Crystal; Symmetry; System; Functional; Remark; Result; experiment
TaAu₃; Pmmn; -; PBEsol; -; electronic density of states near the Fermi level (within about 0.2 eV) 0.327 states/eV per atom; -
Ti₆CuTe₂; P-62m; -; r2SCAN; -; "cell length a 7.110 Å; lattice parameter c 3.621 Å; crystal density 6.348 g/cm³; average distance from each atom to its closest neighbor 2.659 Å"; -
Li₂YBiTe₄; P2/m; -; r2SCAN; -; E_form -1.07 eV per atom; -
Ti₁₀PbSi; C2/m; -; HSE12s; -; electronic density of states near the Fermi level (within about 0.4 eV) 0.756 states/eV per atom; -
MgZn₂O₃; P3m1; +4.5% biaxial strain in the (0001) plane; CAM-B3LYP; -; computed E_g^dir 5.907 eV; MgZn2O3 (alloy, P63mc): band gap 3.99 eV (film, optical transmission)
Ti₂P; P-62m; -; PBEsol; -; atomic volume 14.3 A^3/atom; -
AlB5P5As; Pm; +2% uniaxial strain along [010]; GFN1-xTB (tight binding); -; "strain energy 3.911 meV per atom; σ (uniaxial, tension positive) 4.544 GPa"; -
strontium nitride fluoride; R-3m; -; PBEsol; -; bulk modulus 60 GPa; -
TiP₂O₆F₂; P-3m1; +0.75% biaxial strain in the (0001) plane; SevenNet-l3i5+D3(BJ) (machine-learned potential); -; "strain energy 1.025 meV per atom; avg. in-plane stress (+ = tension) 1.676 GPa"; -
MgIn₂SnS₄; I-42m; -; HSE06; -; atomic volume 25.3 A^3/atom; -
Mg₂PAs₃; Cmc2₁; -; PBEsol; -; Θ_D (elastic) 259.0 K; -
yttrium monosilicide; P2₁/m; -; PBEsol; -; electronic density of states near the Fermi level (within about 0.4 eV) 0.541 states/eV per atom; -
Mg₆HfO₈; Fm-3m; -; PBEsol; -; bulk modulus 131 GPa; -
Hf₂TiS₄Se₂; Cm; -; rVV10; -; softest optical mode frequency at q = 0 (negative if unstable) 53.30 cm-1; -
Ti2TaCu; P4/mmm; -; PET-OMat-S (machine-learned potential); -; E_form -0.01 eV per atom; -
Mg2TiCu; I4/mmm; -; r2SCAN+SOC; -; computed bandgap energy 0.00 eV; -
BaCoIn₃; Pm-3m; -; PBEsol; -; bulk modulus 63 GPa; -
Au₂Ag; I4/mmm; on the lattice of Au2In; HSE06; -; computed bandgap energy 0.00 eV; -
MgZnGeO₄; Imma; -; SevenNet-l3i5 (machine-learned potential); -; "G_VRH 75.57 GPa; E_Hill 196.1 GPa; max. Γ phonon freq. (computed cell) 701.0 cm-1; ΔH_mix relative to Mg₂GeO₄ (Fd-3m) and Zn₂GeO₄ (Fd-3m) -2.303 meV per atom; Hill-averaged Poisson ratio 0.297; v_L (polycrystal) 7.196 km s⁻¹"; -
GaAlIn₃BAs₆; Cm; -; HSE06; -; computed bandgap energy 0.58 eV; -
Y₃Zn₂In; P4/mmm; -; LDA (VWN); -; electronic density of states near the Fermi level (within about 0.4 eV) 0.791 states/eV per atom; -
SiSn; P-6m2; at 1.5 GPa; WC; -; atomic volume 26.2 A^3/atom; -
TiZn₂Ga; P4/mmm; on the lattice of VZn2Ga; PBEsol; without LO-TO splitting; highest Γ-point phonon frequency 316 cm-1; -
beryllium selenide; P4/nmm; -; r2SCAN+D3(BJ); -; "cell length a 3.626 Å; lattice parameter c 5.612 Å; crystal density 3.959 g/cm³; average distance from each atom to its closest neighbor 2.252 Å"; BeSe (sphalerite, F-43m): density 4.315 g/cm³